* sanmartinite (zinc tungsten oxide), uniaxial strain ε = +0.75% along [100]: PBEsol volume per atom 11.0 Å^3/atom; vs experiment: unstrained ZnWO4 (P2/c): volume = 11.03 Å³/atom (diffraction)
* barium tungsten oxide (BaWO4) (I4_1/amd): PBEsol volume per atom 19.0 Å^3/atom
* Cu2TiZr (Amm2): PBEsol volume per atom 15.6 Å^3/atom
* hexagonal cadmium(II) telluride: PET-OMAD-S (machine-learned potential) volume per atom 34.3 Å^3/atom; vs experiment: CdTe (F-43m): volume = 34.01 Å³/atom (diffraction)
* Hf4C3N (Pm-3m), biaxial ε∥ = +2.4%, (001) plane: PBE volume per atom 12.8 Å^3/atom
* CuSn2ZnO4 (P4mm): optB88-vdW volume per atom 17.2 Å^3/atom
* willemite-II Si3N4 (I-43d), +1% uniaxial strain along [111]: GFN1-xTB (tight binding) volume per atom 10.5 Å^3/atom; vs experiment: unstrained Si3N4 (P63/m): volume = 10.39 Å³/atom (200 K, diffraction)
* rocksalt lanthanum monophosphide: PBEsol volume per atom 26.7 Å^3/atom; vs experiment: volume = 27.18 Å³/atom (diffraction)